* ZnGa2S4 (I-42m), (101) surface, 9.3 Å film: HSE06+D4 computed band gap 3.22 eV
* C49 TiSi2 (Cmcm), (001) surface, 3.5 Å film: PET-OMAD-S (machine-learned potential) surface energy 1.88 J/m2
* ordered Zr$_{0.2}$Ti$_{0.8}$N (No. 71), (001) surface plane, 15.2 Å film: optB88-vdW (remark: doubtful: it includes the strain energy of another functional's geometry) surface energy 3.04 J/m2
* CdO, (001) film, about 12 Å thick: PBEsol (remark: doubtful) density of states within about 0.2 eV of the Fermi level 0.059 states/eV per atom
* TiSi (Cmmm), (100) surface, 5.4 Å film: PBEsol work function 4.07 eV
* TiTaSi$_{4}$ (No. 12): revPBE (remark: doubtful: it includes the strain energy of another functional's geometry) energy of formation -0.39 eV/atom
* Rb4GeS4 (P-43m), neutral S vacancy, 36-atom cell: PBEsol mean outward shift of the defect site's first shell of neighbours -0.092 Å, largest shift of a host atom 0.289 Å
* ordered Mg$_{0.8}$Zn$_{0.2}$O (No. 87): SevenNet-l3i5 (machine-learned potential) bulk modulus 150 GPa
* K$_{2}$SbNbO$_{6}$ (No. 25), neutral missing antimony atom, 40-atom cell: r2SCAN largest spin moment on one atom 0.640 μB
* Al$_{2}$InGaO$_{6}$ (No. 146): SevenNet-l3i5 (machine-learned potential) elastic constant C44 87.44 GPa, highest zone-centre vibration of the computed cell 681.0 cm⁻¹, energy of mixing from In3GaO6 and Al3GaO6 in the R3 structure 37.70 meV/atom, Poisson's ratio (Hill average) 0.282, longitudinal speed of sound in a polycrystal 7.647 km/s, transverse speed of sound in a polycrystal 4.216 km/s
* Sn$_{2}$PbS$_{2}$Se (No. 63): PBEsol density 6.452 g/cm³, mean distance to the nearest neighbour 2.875 Å, lattice constant a 5.876 Å, lattice constant b 17.53 Å, lattice constant c 5.874 Å, mean distance from Pb to its 6 nearest neighbours 2.955 Å
* RuMo$_{3}$Si$_{8}$ (No. 65), neutral missing molybdenum atom (site 1 of 2), 24-atom cell, from the pure elements: WC (remark: doubtful: it includes the strain energy of another functional's geometry) defect formation energy 2.11 eV
* K$_{4}$ZnP$_{2}$ (No. 166), neutral missing zinc atom, 28-atom cell: HSE06 computed widest gap near the Fermi level 0.965 eV, computed gap between filled and empty levels 0.598 eV, net spin moment of the cell 0.012 μB, largest spin moment on one atom 0.000 μB
* CuCdSn2O6 (R3): PBE computed band gap 0.00 eV
* MoSi2-type Hf$_{2}$Cu, neutral oxygen at an interstitial site, 27-atom cell, Cu-rich: LDA defect formation energy -4.90 eV
* titanium dioxide(B), neutral missing titanium atom (5-fold site), 36-atom cell: PBE largest spin moment on one atom 0.365 μB
* GaAl$_{2}$AsSb$_{2}$ (No. 44): MACE-MPA-0 (machine-learned potential) energy of formation -0.23 eV/atom
* BiSb$_{3}$S$_{3}$Te$_{3}$ (No. 8), neutral bismuth on the tellurium site (5-fold site), 30-atom cell, from the pure elements: SevenNet-l3i5+D3(BJ) (machine-learned potential) defect formation energy 0.37 eV
* yttrium nickel borocarbide (YNi$_{2}$B$_{2}$C) (No. 139): r2SCAN density of states within about 0.4 eV of the Fermi level 0.389 states/eV per atom
* Ti$_{3}$MoCo$_{8}$ (No. 115): PBEsol lattice constant a 4.639 Å, lattice constant c 6.564 Å, density 8.359 g/cm³, mean distance to the nearest neighbour 2.439 Å, mean distance from Mo to its 16 nearest neighbours 2.743 Å
* ordered Zr$_{0.5}$Hf$_{0.5}$N (No. 123), neutral missing nitrogen atom (next to 4 Hf and 2 Zr), 32-atom cell, from the pure elements: PET-OMat-S (machine-learned potential) defect formation energy 3.39 eV
* In$_{2}$GaSb$_{3}$ (No. 44), (010) surface plane, 6.8 Å film: r2SCAN mean distance to the nearest neighbour 2.748 Å, distance between the film's outermost nuclei 4.913 Å, shortest distance between two atoms 2.705 Å
* beta-lithium antimonide, (110) surface plane, 9.3 Å film: optB88-vdW (remark: doubtful: it includes the strain energy of another functional's geometry) surface energy 0.64 J/m2
* PtCuSn$_{2}$ (No. 164), (10$\bar{1}$0) surface plane, 10.6 Å film: LDA work function 4.60 eV
* tin antimonide (SnSb) (No. 119), (100) surface plane, 14.9 Å film: r2SCAN work function 4.25 eV
* Pd$_{3}$CuSn$_{4}$ (No. 164): PBEsol (remark: doubtful: it includes the strain energy of another functional's geometry) energy of formation -0.42 eV/atom
* orthorhombic barium orthosilicate (No. 62), oxygen-site nitrogen (3-fold site), 1 in 16: PBEsol lattice constant a 7.563 Å, lattice constant b 5.775 Å, lattice constant c 10.22 Å, mean distance from the doped site to its nearest neighbour 1.726 Å, change in volume per atom 0.628 %
* 3C-silicon carbide, (110) surface plane, 20.1 Å film, hydrogen-capped: PBE electron affinity 3.51 eV
* ordered Zr$_{0.5}$Ti$_{0.5}$Si$_{2}$ (No. 38), (010) surface plane, 7.2 Å film: optB88-vdW (remark: doubtful: it includes the strain energy of another functional's geometry) surface energy 2.00 J/m2
* WRu (P-6m2), neutral Ru vacancy, 36-atom cell: r2SCAN density of states within about 0.4 eV of the Fermi level 0.826 states/eV per atom
* gallium-I, (010) surface plane, 7.7 Å film: MS2 computed band gap 0.00 eV; vs measured: bulk Ga (Cmce): band gap 0 eV (a metal, no gap)
* CrMoCN (No. 187), (11$\bar{2}$0) surface plane, 6.9 Å film: PET-OMat-S (machine-learned potential) surface energy 2.60 J/m2